First-principles data

PW91 run on Pb2BiTaO6 in No. 87 (remark: doubtful: it includes the strain energy of another functional's geometry) finished: energy of formation = -1.72 eV/atom
DFT (PBEsol) run on Ti4GaAlC2 in No. 187 finished: energy of formation = -0.80 eV/atom
PBEsol+D3(BJ) run on β-Ga2O3 (remark: doubtful: it includes the strain energy of another functional's geometry) finished: energy of formation = -2.00 eV/atom; vs expt.: formation enthalpy -1100 kJ/mol (298 K)
DFT (PBEsol) run on HfSiC2 in No. 156, P3m1-ordered, unlike-pair fraction 12% finished: energy of formation = -0.13 eV/atom
DFT (PBEsol) run on Ti3Co5 in Im-3m finished: energy of formation = -0.28 eV/atom
DFT (PBEsol) run on HgZn3S4 in P3m1 finished: energy of formation = -0.63 eV/atom
DFT (PBE) run on La2MnTiO6 in No. 225 (remark: doubtful: it includes the strain energy of another functional's geometry) finished: energy of formation = -2.88 eV/atom
DFT-LDA run on VW2N3 in No. 155, R32-ordered, unlike-pair fraction 58% finished: energy of formation = -0.96 eV/atom
DFT (PBE) run on CdPtCl6 in No. 148 finished: energy of formation = -0.84 eV/atom
DFT-LDA run on NbWMo2Se8 in No. 156 (remark: doubtful: it includes the strain energy of another functional's geometry) finished: energy of formation = -0.69 eV/atom
PET-OMAD-S (machine-learned potential) run on BiSbTe3 in No. 71 finished: energy of formation = -0.07 eV/atom
DFT-LDA run on Pd4AuAgSn4 in Pm finished: energy of formation = -0.40 eV/atom
r2SCAN+D4 run on ordered GaSe0.75S0.25 in No. 156 finished: energy of formation = -0.71 eV/atom
PET-MAD-S 1.6 (machine-learned potential) run on W2MoN3 in No. 146 finished: energy of formation = -0.19 eV/atom
PET-OMat-S (machine-learned potential) run on Hf3Si3N8 in No. 174 finished: energy of formation = -1.20 eV/atom
PBE+D3 run on γ-Si3N4 in No. 227 (remark: doubtful: it includes the strain energy of another functional's geometry) finished: energy of formation = -1.07 eV/atom; vs expt.: formation enthalpy -776 kJ/mol (powder, oxide melt drop solution calorimetry)
DFT (PBEsol) run on ordered Cd0.8Zn0.2O in No. 87 (remark: doubtful: it includes the strain energy of another functional's geometry) finished: energy of formation = -1.07 eV/atom
MACE-MPA-0 (machine-learned potential) run on GaB3N2As2 in No. 25 (remark: doubtful: it includes the strain energy of another functional's geometry) finished: energy of formation = 0.17 eV/atom
BLYP run on TiZrO4 in P-4m2 finished: energy of formation = -3.33 eV/atom; vs expt.: TiZrO4 (alloy, Pbcn): formation enthalpy -2024 kJ/mol (298.15 K, oxide-melt solution calorimetry)
MACE-MPA-0+D3(BJ) (machine-learned potential) run on Pb2HfSnO6 in Amm2 finished: energy of formation = -2.21 eV/atom
DFT (PBE) run on LiBiO3 in No. 167 (remark: doubtful: it includes the strain energy of another functional's geometry) finished: energy of formation = -1.12 eV/atom
DFT-LDA run on NaCl-type HgS finished: energy of formation = -0.37 eV/atom; vs expt.: HgS (red, P3121): formation enthalpy -0.3014 eV/atom (298 K)
SevenNet-l3i5 (machine-learned potential) run on Hf4Se5Te3 in Cm, Cm order with 50% unlike pairs (remark: doubtful: it includes the strain energy of another functional's geometry) finished: energy of formation = -1.12 eV/atom
MACE-MPA-0 (machine-learned potential) run on CsCl-type TiCu finished: energy of formation = -0.05 eV/atom; vs expt.: TiCu (P4/nmm): formation enthalpy -22.2 kJ/mol (powder, calorimetry)